Calculated properties

Compound  Symmetry  Case  lab value  Method  Remark  Calculated min. direct gap [eV]
trigonal NaRbCO3  P3m1  under uniaxial strain of -0.5% in the [0001] direction  -  HSE06@PBE  -  4.740
CdMg4O5  I-4m2  -  -  r²SCAN+rVV10  -  2.321
Hf2N2S  P63/mmc  -  -  DFT-LDA  -  1.859
cubic ordered Mg0.75Zn0.25Te  P-43m  +2% (111) biaxial strain  -  TPSS  -  1.850
tetragonal ordered Sc0.5Al0.5N  P-4m2  -  -  HSE06 hybrid DFT  -  4.191
trigonal Cd2ZnSe2Te  P3m1  -  -  HSE06@PBE  -  1.224
monoclinic GeSi2N4  Pm  under uniaxial strain of -1% in the [010] direction  -  optB88-vdW  -  4.070
boron antimonide  -  ultrathin sheet, +3.6% equibiaxial in-plane strain  -  DFT (PBE)  -  0.412
monoclinic SnSi2O6  C2  +2.4% (010) biaxial strain  -  HSEsol  -  5.112
hexagonal silica  P6222  -  SiO2 (P42/mnm): optical gap = 8.75 eV (single crystal, 290 K, optical absorption threshold)  PBE0  -  8.368
AuBr  P42/ncm  +1.2% biaxial strain in the (001) plane  -  DFT-LDA  -  1.413
Ru2GeSi  P21  +1.5% biaxial strain in the (001) plane, other dimensions held  unstrained RuSi0.5Ge0.5 (alloy, P213): band gap = 0.2 eV (electrical transport)  HSE06@PBE  doubtful: the step to a band edge, which was taken from another method's bands, may not hold here  0.299
orthorhombic indium(I) iodide  Cmcm  -  -  HSE06@PBE  -  1.816
θ-alumina  -  +1.6% (001) biaxial strain  unstrained Al2O3 (R-3c): band gap = 8.8 eV  GW (G0W0 from PBE)  -  7.208
rhombohedral HfLi8O6  R-3  -  -  HSE06@PBE  -  7.443
rhombohedral ordered In0.5GaAl0.5O3  R3  -  -  GW (G0W0 from PBE)  -  4.657
In2Al3As5  I-4m2  -  -  r2SCAN meta-GGA  -  1.434
MgZn3S2Se2  P3m1  +3% uniaxial strain along [1-100], other dimensions held  -  PBE0@PBE  -  3.244
trigonal ordered In0.5Ga0.25Al0.25N  P3m1  -  -  HSE06@PBE  -  1.514
GeSc2Se2Te2  -  sheet  -  r2SCAN meta-GGA  -  0.792
InGaAl2N4  Pm  -  -  DFT (PBEsol)  -  1.544
W3S4Se2  -  ultrathin sheet, uniaxial strain εxx = +1.5%, x ∥ shortest lattice vector  -  GFN1-xTB (tight binding)  -  2.023
Ag2S  Cmcm  -0.5% biaxial strain in the (001) plane  unstrained Ag2S (monoclinic, P21/c): band gap = 1.0 eV  HSE06 hybrid DFT  -  2.198
monoclinic Ga3PAs2  Cm  under uniaxial strain of -1% in the [010] direction  -  HSE06@PBE  -  1.334
trigonal ordered MgS0.5Te0.5  P3m1  -2.4% (11-20) biaxial strain  -  PBEsol0  -  2.895
molybdomenite (lead selenite)  -  +1% [100] uniaxial strain, lateral dimensions fixed  unstrained PbSeO3 (P21/m): band gap = 3.17 eV  PBE0@PBE  -  4.690
trigonal ordered Mg0.5Cd0.5Se  P3m1  -  -  PBEsol0  -  2.791
rhombohedral metaarsenic acid  R-3  -  -  PBE+D3(BJ)  -  2.872
trigonal Mg2SrSb2  P-3m1  -  -  PBE0@PBE  -  2.752
trigonal SnHfS2Se2  P3m1  -1.2% (0001) biaxial strain  -  PBE0  -  2.640
aluminum nitride  -  +2.4% [11-20] uniaxial strain, lateral dimensions fixed  unstrained AlN (2H, P63mc): band gap = 6.2 eV (direct)  HSE06@PBE  -  5.240
trigonal Sc2Ge2Te5  P-3m1  -  -  DFT (PBE)  -  0.770